First-principles data

LAK run on CeCdCuO₄ (space group I4mm), uniaxially strained by +1.5% along [110] finished: density of states within about 0.2 eV of the Fermi level = 0.109 states/eV per atom
LDA run on fluorite CdF2 (space group Fm-3m) finished: calculated smallest direct gap = 3.399 eV; vs expt.: smallest direct gap 8.7 eV
PBE0@PBE run on In₂GaAlO₆ (space group Cm), (001)-plane biaxial strain: +1% finished: calculated band gap = 3.7 eV
GGA-PBEsol run on TiNbCN (space group R3m) finished: lattice constant a = 3.060 Å, lattice constant c = 15.11 Å, density = 6.781 g/cm³, mean distance to the nearest neighbour = 2.146 Å
LDA run on Zn₂PBr (space group R3m), +2% biaxial strain parallel to (0001), zero out-of-plane strain finished: energy relative to the unstrained cell = 7.858 meV/atom, mean in-plane stress, positive in tension = 2.998 GPa
LDA run on Cd₂SnZnO₄ (space group Pmm2), uniaxially strained by -0.5% along [001] finished: volume = 15 Å³/atom
vdW-DF-cx run on WRuN (space group P4/nmm), uniaxially strained by -2.4% along [100] finished: density of states within about 0.2 eV of the Fermi level = 0.719 states/eV per atom
rSCAN run on LiPt₆Pd (space group P4/mmm) (remark: doubtful: it includes the strain energy of another functional's geometry) finished: energy of formation = -0.2 eV/atom
SCAN run on BaHgAs (space group P6₃/mmc) finished: density of states within about 0.2 eV of the Fermi level = 0.496 states/eV per atom
r2SCAN+rVV10 run on SnPBr (space group P3m1), under 1 GPa finished: change in volume = -3.509 %
HSE run on cubic perovskite CsCaBr₃ finished: calculated smallest direct gap = 5.874 eV
PET-OMat-S (machine-learned potential) run on PtCu₂Al₂ (space group R3m) finished: lowest optical phonon at the zone centre (negative if imaginary) = 62.62 cm⁻¹
revPBE run on B3N2As (space group Imm2) (remark: doubtful: it includes the strain energy of another functional's geometry) finished: energy of formation = -0.1 eV/atom
r2SCAN+SOC run on ZrTa₅C₆ (space group P-3m1), uniaxially strained by +2% along [11-20] finished: calculated band gap = 0.0 eV
GGA-PBEsol run on HfZr₃O₈ (space group P-42m), (001)-plane biaxial strain: +2% finished: lowest optical phonon at the zone centre (negative if imaginary) = 50.07 cm⁻¹, mean electronic relative permittivity = 5.521, long-wavelength refractive index (mean over directions) = 2.350, birefringence (extraordinary less ordinary index) = -0.164
GGA-PBEsol run on NbHf3O8 (space group C222), +0.8% uniaxial strain along [100] finished: density of states within about 0.4 eV of the Fermi level = 0.328 states/eV per atom, energy relative to the unstrained cell = 0.246 meV/atom, uniaxial stress, positive in tension = 0.868 GPa